{"formula": "NiCu5", "sg": "C2/m", "case": "(100) surface, 12.2 Å film", "xc": "PBEsol", "calculated band gap [eV]": 0.00}
{"formula": "Al5 In1 N3 P3", "sg": "P1", "xc": "PBE+D3", "calculated band gap [eV]": 0.00}
{"formula": "Ag5 Au1", "sg": "P-3m1", "case": "Li(Ag) defect (site 2 of 3), 1 in every 20 substituted", "xc": "PBEsol", "a [angstrom]": 2.871, "c-axis length [angstrom]": 13.98, "doped-site bond distance d_avg, averaged over the 12 nearest neighbours [angstrom]": 2.855, "change in average atomic volume [%]": -0.467}
{"formula": "Pt1 Se2 Te2 Ti1", "sg": "P-3m1", "case": "Bi(Pt) defect, 1 in every 4 substituted", "xc": "PBEsol", "density of states N(E) averaged over approximately EF ± 0.4 eV [states/eV per atom]": 0.598, "total spin moment ms of the cell [μB]": 0.000, "largest atomic spin magnetic moment [μB]": 0.000}
{"formula": "As1 Nb3 P2", "sg": "Cm", "case": "C(As) defect (site 1 of 2), 16.7% C doping", "xc": "PBE", "density of states N(E) averaged over approximately EF ± 0.4 eV [states/eV per atom]": 0.297}
{"formula": "Al1 Ga1 O6 Y2", "sg": "R3", "xc": "PBEsol", "effective mass of electrons [m_e]": 0.58}
{"formula": "As4 Fe1", "sg": "C2/c", "xc": "LDA+U", "harmonic average of the effective mass of holes over crystal directions [m_e]": 0.409}
{"formula": "Cs2RbGa9", "sg": "I-4m2", "xc": "PET-OMat-S (machine-learned potential)", "volume [Å^3/atom]": 26.8}
{"formula": "Al3PAs2", "sg": "I-4m2", "case": "(100) surface, 5.9 Å film", "xc": "HSE06", "calculated direct gap Eg,dir [eV]": 1.143}
{"formula": "CuAu-ordered InGaSb2", "case": "neutral Sb(In) defect, relative to the pure elements, supercell of 32 atoms", "xc": "PBE", "ΔEf [eV]": 1.34}
{"formula": "Ag1 Ge1 Sc1", "case": "(10-10) film, ≈8-Å-thick layer with the outermost Ag substituted by Au, indices in the ordered crystal's lattice basis", "xc": "PBEsol", "density of states N(E) averaged over approximately EF ± 0.2 eV [states/eV per atom]": 0.512}
{"formula": "Br1 P1 Pt1", "sg": "P3m1", "xc": "r2SCAN+D3(BJ)", "density of states N(E) averaged over approximately EF ± 0.4 eV [states/eV per atom]": 0.086}
{"formula": "Ge2 Pd1 Pt1 (100)", "sg": "Pmn21", "case": "3.6 Å thin film", "xc": "PBE", "E_vac − EF [eV]": 4.86}
{"formula": "S4 Sn1 Ti1 (110)", "sg": "Imma", "case": "5.0 Å thin film", "xc": "PBE", "remark": "doubtful: it includes the strain energy of another functional's geometry", "surface energy per unit area [J/m2]": 0.23}
{"formula": "LiGaO2", "sg": "P41212", "xc": "SevenNet-l3i5 (machine-learned potential)", "ΔHf [eV/atom]": -2.02}
{"formula": "O3-NaRhO2", "sg": "R-3m", "case": "neutral Rh-on-Na antisite, under -3% of biaxial strain in the (0001) plane, 28-atom cell, from the pure elements", "xc": "r2SCAN", "remark": "doubtful: it includes the strain energy of another functional's geometry", "ΔEf [eV]": 4.69}
{"formula": "Na5LiC6", "sg": "Imm2", "case": "(010) surface, 6.1 Å film", "xc": "r2SCAN", "ionization energy [eV]": 4.85}
{"formula": "La3 Th1 Zn2", "sg": "Fmm2", "xc": "PET-MAD-S 1.6 (machine-learned potential)", "remark": "doubtful: it relaxed to a cell whose proportions differ from the given one's by over 8%", "volume [Å^3/atom]": 28.4}
{"formula": "Ca1 Ge1 Sr1 (001)", "sg": "Pnma", "case": "9.2 Å thin film", "xc": "PBE", "mean distance to the closest neighbouring atom [angstrom]": 3.063, "film thickness measured between the outermost atomic centers [angstrom]": 7.737, "shortest interatomic distance [angstrom]": 2.990}
{"formula": "Sn3 Te8 Zr1", "sg": "R-3m", "case": "As(Te) defect (next to 3 Sn), 12.5% As doping", "xc": "r2SCAN", "density of states N(E) averaged over approximately EF ± 0.4 eV [states/eV per atom]": 0.521}
{"formula": "Pb4S3Se", "sg": "R-3m", "case": "As substituting for S (site 2 of 2), 1 in 12", "xc": "r2SCAN+SOC", "remark": "doubtful: it includes the strain energy of another functional's geometry", "energy of substitution [eV]": 1.60}
{"formula": "t-hafnium(IV) oxide", "xc": "LDA", "ΔHf [eV/atom]": -3.87, "experiment": "HfO2 (P21/c): formation enthalpy = -1145 kJ/mol (298 K, Barin thermochemical tables)"}
{"formula": "Ge2 Pb1 Sn1", "sg": "R3m", "xc": "PBE", "a [angstrom]": 4.466, "c-axis length [angstrom]": 21.88, "ρ_calc [g/cc]": 6.210, "mean distance to the closest neighbouring atom [angstrom]": 2.713, "shortest interatomic distance [angstrom]": 2.691}
{"formula": "Ge2 Ir1 Ni1", "sg": "Pmn21", "xc": "PBE", "volume [Å^3/atom]": 15.0}